Simulation summary

Compound; Symmetry; Case; Method; Result; measured
AlInPSb; P3m1; -; DFT-PBE; volume per atom 28.4 Å^3/atom; -
Bi2Cd; I4_122; -; PET-MAD-S 1.6 (machine-learned potential); volume per atom 35.2 Å^3/atom; -
RuW7; Im-3m; -1.6% uniaxial strain along [111]; DFT-PBE; mean density of states in a window of roughly ±0.2 eV centred on EF 0.676 states/eV per atom; -
rock-salt NaBr; Fm-3m; -; r2SCAN+SOC; volume per atom 26.1 Å^3/atom; volume 26.65 Å³/atom (305 K, diffraction)
InAlP2; P3m1; -; rSCAN; computed band-gap energy 1.81 eV; In0.5Al0.5P (zincblende random alloy, F-43m): smallest direct gap 2.6 eV (film, low-temperature optical absorption)
cubic Li3Sb; -; +2.4% biaxial strain parallel to (111), zero out-of-plane strain; DFT-PBEsol; "orientationally averaged effective hole mass (harmonic average) 0.281 m_e; E(ε) − E(0) 5.583 meV per atom; average of the two in-plane principal stresses (tension taken as positive) 2.181 GPa"; -
ScBi2InO6; R-3; -; DFT (LDA); computed direct band gap 2.772 eV; -
Ni8CoFe3; Pmmm; -2.25% biaxial strain parallel to (100), zero out-of-plane strain; DFT-PBEsol; "mean density of states in a window of roughly ±0.4 eV centred on EF 0.825 states/eV per atom; DOS spin polarization near EF -51.50 %; max. atomic spin moment ms 2.748 Bohr magnetons; E(ε) − E(0) 18.16 meV per atom; average of the two in-plane principal stresses (tension taken as positive) -12.79 GPa"; -